{"formula": "TiTa2NbMo4", "sg": "R-3m", "xc": "MACE-MPA-0 (machine-learned potential)", "volume per atom [Å³ per atom]": 16.8}
{"formula": "tetragonal CaScTiPt2", "sg": "#119", "xc": "SevenNet-0 (machine-learned potential)", "volume per atom [Å³ per atom]": 21.7}
{"formula": "cubic Ti6PdSb", "sg": "#200", "xc": "HSE", "volume per atom [Å³ per atom]": 16.7}
{"formula": "tetragonal Ta4W", "sg": "#87", "xc": "GGA-PBEsol", "volume per atom [Å³ per atom]": 17.2}
{"formula": "tetragonal MgZrRh", "sg": "#129", "xc": "GGA-PBEsol", "volume per atom [Å³ per atom]": 17.9}
{"formula": "trigonal strontium zinc oxide", "sg": "#152", "experiment": "SrZnO2 (Pnma): volume = 13.90 Å³/atom (diffraction)", "xc": "r²SCAN", "volume per atom [Å³ per atom]": 15.2}
{"formula": "triclinic ordered Zn1.5Cd0.5GaNO2", "sg": "#1", "xc": "r²SCAN", "volume per atom [Å³ per atom]": 12.4}
{"formula": "hexagonal TiPdIn", "sg": "#194", "xc": "r²SCAN+D3(BJ)", "volume per atom [Å³ per atom]": 16.9}
{"formula": "trigonal Y3Sb2Se", "sg": "#164", "xc": "r²SCAN", "volume per atom [Å³ per atom]": 27.9}
{"formula": "orthorhombic EuMg2Si2", "sg": "#69", "xc": "r²SCAN", "volume per atom [Å³ per atom]": 21.4}
{"formula": "BaCaPt3Cu", "sg": "R3m", "xc": "HSE", "volume per atom [Å³ per atom]": 19.6}
{"formula": "tetragonal Ta2Ir2AlSb", "sg": "#122", "xc": "r²SCAN+D3(BJ)-ATM", "volume per atom [Å³ per atom]": 18.9}